DFT results

| Compound | Symmetry | Case | Functional | Remark | Result | experiment |
|---|---|---|---|---|---|---|
| InGaS2 | Pmn21 | - | rev-vdW-DF2 | doubtful: it includes the strain energy of another functional's geometry | formation enthalpy -0.7 eV/atom | - |
| Ga₈S₄Se₃Te | - | nanosheet | DFT (LDA) | - | formation enthalpy -0.6 eV/atom | - |
| SnTe₄Zr | P3m1, trigonal | neutral V_{Te} defect (site 1 of 4), 24-atom cell | PBE+D3(BJ) | - | DOS near EF (about ±0.4 eV) 0.583 states/eV per atom | - |
| hexagonal close-packed elemental cadmium | - | (10-11) face, 7.1 Å film | DFT (LDA) | doubtful: it includes the strain energy of another functional's geometry | surface energy per unit area 0.6 J/m^2 | Cd (phase not stated): mean surface energy = 0.67 J/m² (573 K) |
| HgCdSTe | R3m | (11-20) surface, 4.4 Å film | DFT (PBEsol) | - | average distance from each atom to its closest neighbor 2.536 Å; z_max − z_min of the slab's atomic positions 3.070 Å; minimum atomic pair distance r_min 2.447 Å | - |
| Os | P63/mmc | - | PET-OMat-S (machine-learned potential) | - | V/N 14 Å3/atom | volume = 13.98 Å³/atom (diffraction) |
| GeS₂Sb₂Te₂ | R3m, rhombohedral | nanosheet, 1 layer | hybrid DFT (HSE06) | doubtful | electron affinity (EA) 3.7 eV | - |
| ordered In₀.₆₂₅Sc₀.₃₇₅N | Cmm2, orthorhombic | Zn_{In} defect (site 3 of 4), 10% Zn | DFT (PBEsol) | doubtful | total spin moment per cell 0.331 μB; max. atomic spin moment ms 0.071 μB | - |